First-principles data

Compound	Space group	Method	Remark	Mean atomic volume [Å3/atom]	measured
HfScN2	P4/mmm	LDA	-	10.9	-
CdTe	-	LDA	-	33.1	volume 34.01 Å³/atom (diffraction)
LiAgTe	F4̄3m, cubic	CHGNet 0.3.0+D3(BJ) (machine-learned potential)	-	22.5	-
FeNi₃	Fm3̄m, cubic	MEAM (force field)	-	11.3	FeNi3 (Pm-3m): volume 11.14 Å³/atom (diffraction)
SiO₂	P2₁, monoclinic	PBEsol	doubtful: it relaxed to a cell whose proportions differ from the given one's by over 8%	15.2	SiO2 (P3221): volume 12.56 Å³/atom (diffraction)
InAlCTe	R3m, rhombohedral	PBE	-	21.1	-
NaSi₂N₃	Cmc2₁, orthorhombic	PET-MAD-S 1.6 (machine-learned potential)	-	10.5	volume 10.59 Å³/atom (293 K, diffraction)
B2 AlCo	Pm3̄m, cubic	PBEsol	-	11.2	-
Fe₃CoNi₂	C2/m, monoclinic	MEAM (force field)	doubtful: it relaxed to a cell whose proportions differ from the given one's by over 8%	11.5	-
Ga4AlP5	Imm2	PBEsol	-	20.4	-
TiNbSi4	F222	SevenNet-0 (machine-learned potential)	-	14.6	-
Zn₃CdTe₄	Pm3̄m, cubic	r2SCAN	-	24.8	-
GeSnO₄	Cmmm, orthorhombic	rigid-ion Morse (force field)	-	10.6	-
CaMgS₂	R3̄m, rhombohedral	PET-MAD-S 1.6 (machine-learned potential)	-	20.3	-
HfZrPt₂Ge₂	P4̄m2, tetragonal	PET-OMat-S (machine-learned potential)	-	19.8	-
Cd₂Zn₄S₃TeSe₂	Cm, monoclinic	MACE-MPA-0 (machine-learned potential)	-	24.7	-